Calculated properties

With PBEsol+D3(BJ), we obtain for a neutral Sn vacancy defect (Vac_Sn) in strontium tin oxide SrSnO3 (space group Imma) (30-atom cell) a theoretical widest gap near the Fermi level of 2.255 eV and a theoretical gap between filled and empty levels of 0.000 eV. In experiments on undoped SrSnO3 (orthorhombic perovskite, Pnma), the band gap is 4.27 eV (indirect). With HSE06@PBE, we obtain for a neutral Sn-on-Ge antisite (site 4 of 4) in SnSi5Ge6 (space group Pmm2) (24-atom cell) a theoretical widest gap near the Fermi level of 0.789 eV and a theoretical gap between filled and empty levels of 0.789 eV. With PW91, we obtain for double perovskite Ba2ScNbO6 (space group Fm-3m) a theoretical widest gap near the Fermi level of 2.746 eV and a theoretical gap between filled and empty levels of 2.746 eV. Calculations on ordered Sc0.5Al0.5N (space group R-3m) (under +2% of biaxial strain in the (0001) plane ({111} on the underlying cubic axes)) with LDA yield a theoretical widest gap near the Fermi level of 0.388 eV and a theoretical gap between filled and empty levels of 0.388 eV. With r2SCAN, we obtain for Si substituting for Ga in Ga2AlN3 (space group Imm2) (1 in 10) a theoretical widest gap near the Fermi level of 3.089 eV and a theoretical gap between filled and empty levels of 0.000 eV. As measured, Ga2AlN3 (alloy, P63mc) has a band gap of 4.09 eV (film, photoluminescence peak). Calculations on Al substituting for In in Sc3InN4 (space group Cmmm) (1 in 4) with PBEsol yield a theoretical widest gap near the Fermi level of 0.574 eV and a theoretical gap between filled and empty levels of 0.574 eV. With LDA, we obtain for a substitutional N atom (N_C) in rhombohedral graphite (C) (1 in 32) a theoretical widest gap near the Fermi level of 0.210 eV and a theoretical gap between filled and empty levels of 0.000 eV. As measured, undoped C (diamond, Fd-3m) has a band gap of 5.5 eV. Calculations on Bi substituting for Mn in Cr2MnO4 (space group I41/amd) (1 in 4) with LAK yield a theoretical widest gap near the Fermi level of 1.740 eV and a theoretical gap between filled and empty levels of 0.000 eV. Experiment gives undoped Cr2MnO4 (Fd-3m) a band gap of 2.5 eV (single crystal, 10 K, optical conductivity onset from reflectivity). With HSEsol, we obtain for the zirconium tin sulfide ZrSnS4 (space group P2/m) a theoretical widest gap near the Fermi level of 0.553 eV and a theoretical gap between filled and empty levels of 0.553 eV. Calculations on a neutral O vacancy defect (Vac_O) in TiSiN2O (space group Cc) (30-atom cell) with LDA yield a theoretical widest gap near the Fermi level of 1.576 eV and a theoretical gap between filled and empty levels of 1.576 eV. With HSE06@PBE, we obtain for WMoSe3Te (space group P3m1) a theoretical widest gap near the Fermi level of 1.102 eV and a theoretical gap between filled and empty levels of 1.102 eV. Calculations on a Bi substitutional on Pb (Bi_Pb) in ordered PbZr0.5Ti0.5O3 (space group Pmm2) (1 in 6) with PBE yield a theoretical widest gap near the Fermi level of 2.513 eV and a theoretical gap between filled and empty levels of 0.000 eV. Calculations on a neutral native S interstitial (S_i) in rock-salt MgS (space group Fm-3m) (32-atom cell) with HSE03 yield a theoretical widest gap near the Fermi level of 3.268 eV and a theoretical gap between filled and empty levels of 3.268 eV. Calculations on B3 BeSe with PBEsol+D3(BJ) yield a theoretical widest gap near the Fermi level of 3.684 eV and a theoretical gap between filled and empty levels of 3.684 eV. Measurements on it find a band gap of 4.2 eV. With r2SCAN+D3(BJ), we obtain for a P substitutional on Te (P_Te) in indium telluride InTe (space group P63/mmc) (1 in 16) (remark: doubtful: the moment doesn't fit the electron count, so bands are partly filled on this k-mesh) a theoretical widest gap near the Fermi level of 0.449 eV and a theoretical gap between filled and empty levels of 0.000 eV. As measured, InTe (P63/mmc) has a band gap of 1.8 eV (film, 2 layers, scanning tunnelling spectroscopy). With r2SCAN, we obtain for a Sn substitutional on Ga (Sn_Ga) in Ga2Al2SiO8 (space group C2/m) (1 in 4) a theoretical widest gap near the Fermi level of 2.405 eV and a theoretical gap between filled and empty levels of 0.000 eV.